Computed values

Crystal	Space group	Case	Functional	Remark	Result	observed
Ga₂Al₃BN₆	Cm	-	LDA	-	hole mass (harmonic mean over directions) 0.698 m_e	-
WMo	Imma	+2.4% uniaxial strain along [010]	PBEsol	-	volume 15.7 Å³/atom	-
LaSi₂TaO₈	I-4m2	under 2.5 GPa pressure	HSE03	-	calculated smallest direct gap 4.599 eV	-
Ge₆SiC₃	R3m	-	rev-vdW-DF2	-	volume 16.1 Å³/atom	-
InGa₃Al₄N₈	Cm	ε_[001] = +1.5%, uniaxial	PBEsol	-	volume 11.5 Å³/atom	-
K2NiF4-type Ba₂ZrS₄	-	(001) biaxial strain, ε = +0.5%	LDA	without LO-TO splitting	top optical phonon 379 cm-1	-
WO₂ (tungsten(IV) oxide)	P3₂21	under 9 GPa pressure	LDA	-	density of states within about 0.2 eV of the Fermi level 0.287 states/eV per atom	-
AuCuSn₈	C222	under +3% shear between [100] and [001]	PBEsol	doubtful	density of states within about 0.2 eV of the Fermi level 0.455 states/eV per atom	-
SnPbSSe	-	two-dimensional (2D) nanosheet, +0.75% in-plane biaxial strain	GLLB-SC	-	hole mass (harmonic mean over directions) 0.225 m_e	-
GaAl₃B₂As₆	Cm	(001) biaxial strain, ε = -0.5%	rSCAN	-	calculated smallest direct gap 0.593 eV	-
WP (tungsten monophosphide)	P-6m2	-	PBE+SOC	-	volume 14.6 Å³/atom	WP (Pnma): volume 14.39 Å³/atom (diffraction)
InGa₂PSb₂	Imm2	-	PBEsol	-	lattice constant a 4.245 Å; lattice constant b 4.281 Å; lattice constant c 18.10 Å; density 5.338 g/cm³; mean distance to the nearest neighbour 2.561 Å; shortest distance from In to its first shell of neighbours 2.576 Å	-